Simulation summary

formula, symmetry, case, theory, remark, result, measured
ordered Si1.5Sn0.5C, P3m1, "+2.4% biaxial strain in the (0001) plane, other dimensions held", PBE, doubtful, electronic DOS in a window of about ±0.2 eV centered on the Fermi energy 0.056 states/eV per atom, -
ordered BaZr0.5Ti0.5O3, P4/mmm, at 4 GPa, rev-vdW-DF2, doubtful, electron effective mass m* 0.67 m₀, -
PbHgSSe, Pmm2, -, PBE, -, cell length a 4.413 Å; unit-cell edge length b 5.800 Å; c lattice constant 4.410 Å; D_calc 7.631 g cm⁻³; mean nearest-neighbour distance 2.742 Å, -
AgAu2Sn, F-43m, -, MACE-MPA-0 (machine-learned potential), -, volume per atom 19.7 Å^3/atom, -
K3PS2Se2, Fmm2, -, PET-OMAD-S (machine-learned potential), -, volume per atom 28.6 Å^3/atom, -
PdCuNiSn, F-43m, on the lattice of AgCuNiSn, PBE, -, net magnetic moment μ 0.00 μB per atom, -
ordered Zn0.25Cd0.75S, P-43m, P-43m order, PET-MAD-S 1.6 (machine-learned potential), -, volume per atom 23.8 Å^3/atom, -
CoPd3AgCd3, P4mm, -, PBE, -, electronic DOS in a window of about ±0.2 eV centered on the Fermi energy 0.667 states/eV per atom; spin polarisation near the Fermi level -53.80 %; largest atomic spin magnetic moment 1.718 μ_B, -
orthorhombic NaTaO3, Pnma, +2% uniaxial strain along [001], LDA, -, computed VBM–CBM gap 2.59 eV, "unstrained NaTaO3 (perovskite, Pnma): band gap 4.0 eV (approximate)"
alpha-Fe, -, -, PET-OMat-S (machine-learned potential), -, VRH shear modulus G 81.41 GPa; VRH-averaged elastic modulus E 199.9 GPa; elastic modulus C11 203.6 GPa; elastic modulus C12 81.94 GPa; elastic modulus C44 98.91 GPa, "shear modulus 83 GPa (298 K), Young's modulus 207 GPa (α, bcc, 298 K), C11 228 GPa (bcc, single crystal, 298 K), C12 135 GPa (α, single crystal, 298 K), C44 117 GPa (single crystal, 298 K)"
CoRh2NiAl4, I4mm, -, SevenNet-l3i5 (machine-learned potential), -, E_f -0.88 eV per atom, -
ordered Mg0.75Zn0.25S0.75Se0.25, Pmm2, -3% biaxial strain in the (001) plane, WC, -, electron effective mass m* 0.21 m₀, -
MgGeN2, P3m1, -, PET-OMat-S (machine-learned potential), -, bulk modulus B0 125 GPa, -
AlB3N4, P3m1, +2% biaxial strain in the (11-20) plane, PBE, -, lattice strain perpendicular to the (11-20) planes -0.662 %, -
B4 ZnO, -, +0.75% uniaxial strain along [11-20], PBE+D3, without LO-TO splitting, highest optical phonon frequency at Γ 524 cm^-1, "unstrained ZnO (P63mc): highest zone-centre phonon 551.7 cm⁻¹ (single crystal, 10 K, inelastic neutron scattering)"
TiO2, P3221, +2.4% biaxial strain in the (0001) plane, PBE, doubtful, orientationally averaged effective hole mass (harmonic average) 1.594 m₀, "unstrained TiO2 (anatase, I41/amd): hole mass 0.8 m_e (298 K)"
ordered Ge0.5Si2.5N4, Pm, +1.6% biaxial strain in the (001) plane, GFN1-xTB (tight binding), -, "elastic strain energy 5.869 meV per atom; average in-plane normal stress (+ tensile, − compressive) 4.989 GPa", -
MgZnO2, Ima2, +0.75% uniaxial strain along [010], PBEsol, -, volume per atom 11.9 Å^3/atom, -
Mg2Mn2N, P4/mmm, -, PBE, not the ground state, cell length a 4.346 Å; c lattice constant 3.657 Å; D_calc 4.146 g cm⁻³; mean nearest-neighbour distance 2.169 Å; smallest first-neighbour distance of manganese 1.829 Å; longest Mn–neighbour distance in the first coordination sphere 3.073 Å, -
Hf2ZrS6, P-3m1, "+1.5% uniaxial strain along [1-100], other dimensions held", PBE+D3(BJ), -, elastic strain energy 2.123 meV per atom; uniaxial stress (tension positive) 2.065 GPa, -
CuVOTe, P4/nmm, -1% biaxial strain in the (001) plane, PBE, -, electronic DOS in a window of about ±0.2 eV centered on the Fermi energy 0.425 states/eV per atom; spin polarisation near the Fermi level 76.03 %; largest atomic spin magnetic moment 1.913 μ_B, -
Sr4Cd4Pb3Te3, Cm, -, PBE, -, E_f -0.59 eV per atom, -
Mn2Pt3Ni3, P4mm, +3% uniaxial strain along [100], MACE-MPA-0 (machine-learned potential), -, elastic strain energy 6.952 meV per atom; uniaxial stress (tension positive) 5.571 GPa, -
Ge5Si9, R3m, +3% biaxial strain in the (10-10) plane, PBE, -, volume per atom 22.5 Å^3/atom, -